Simulation summary

## B3N2P (#44)
GFN1-xTB (tight binding) results
remark: doubtful
directionally averaged hole effective mass (harmonic mean): 0.474 m0

## ScInGe2O7 (#5), using the YScGe2O7 cell parameters
r²SCAN results
calculated band gap: 3.4 eV

## L12 PtFe3 (#221), -1.5% equibiaxial strain in (111)
r2SCAN+SOC results
net magnetic moment μ: 2.3 Bohr magnetons per atom
lab value: unstrained Fe0.75Pt0.25 (Pm-3m): saturation moment per atom 2.15 μB

## Na4H2O2BrCl (#6)
mTASK results
calculated band gap: 8.0 eV

## ordered SrTe0.25Se0.75 (#166)
optB88-vdW results
cell volume per atom: 33 Å3/atom

## PbSi4C3Ge2 (#8)
HSE12 results
remark: doubtful
calculated minimum direct band gap: 0.619 eV

## GaAuCaSr (#160)
optB86b-vdW results
remark: doubtful: it includes the strain energy of another functional's geometry
heat of formation: -0.5 eV per atom

## Al3PdZr3Si2 (#189)
vdW-DF3-opt1 results
heat of formation: -0.7 eV per atom

## TiTaSi (#69)
PBEsol+SOC results
mean density of states in a window of roughly ±0.2 eV centred on EF: 0.675 states/eV per atom

## SrGe2S3 (#164)
HSE06 results
heat of formation: -0.8 eV per atom

## AlCrS3 (#36), using the CrAlSe3 cell parameters
PBEsol0 results
net magnetic moment μ: 0.6 Bohr magnetons per atom

## ordered Hg0.4Cd0.6S0.8Se0.2 (#160)
r2SCAN+D4 results
heat of formation: -0.6 eV per atom

## SnTi2 (#65)
GGA-PBEsol results
cell volume per atom: 18 Å3/atom
lab value: SnTi2 (P63/mmc): volume 17.81 Å³/atom (diffraction)

## PdTiGe (#189), +1% strain applied along the [11-20] axis
HSE06 results
mean density of states in a window of roughly ±0.2 eV centred on EF: 0.209 states/eV per atom
energy relative to the unstrained structure: 0.783 meV per atom
uniaxial stress σ (positive in tension): 1.635 GPa

## Ga2PtRuTi2 (#187)
r²SCAN results
mean density of states in a window of roughly ±0.2 eV centred on EF: 0.542 states/eV per atom
direction-averaged Drude plasma frequency: 4.519 eV
ħω_p,ab: 4.306 eV
Drude plasma frequency for light polarized along c: 4.919 eV
ρ × λ (directional average): 11.57 10⁻¹⁶ Ω m²
basal-plane ρλ: 13.37 10⁻¹⁶ Ω m²

## AlZn2MgCa (#119), +0.75% equibiaxial strain in (001)
SOGGA results
calculated band gap: 0.0 eV

## SnGa4Sb2S (#121)
PET-OMAD-S (machine-learned potential) results
bulk modulus: 48 GPa

## Li2MgCdN2 (R3m)
PET-OMat-S (machine-learned potential) results
bulk modulus: 93 GPa

## NbV2Zr3N6 (#156)
GGA-PBEsol results
bulk modulus: 292 GPa

## Ti5Rh4Pt (#123)
GGA-PBEsol results
heat of formation: -0.7 eV per atom

## ZrHfSi (#129)
N12 results
elastic modulus C33: 329.4 GPa
elastic modulus C44: 88.28 GPa
Poisson's ratio from the Hill-averaged bulk and shear moduli: 0.281

## CdRhHf4 (#123), using the Hf4RhIn cell parameters
HSE06 results
calculated band gap: 0.0 eV

## FeO4 (#121), under 6 GPa
DSH results
calculated minimum direct band gap: 2.339 eV

## ordered PbSi0.5Ge1.5 (#8), under 2 GPa
r²SCAN results
remark: without LO-TO splitting
ω_max(Γ): 383 cm⁻¹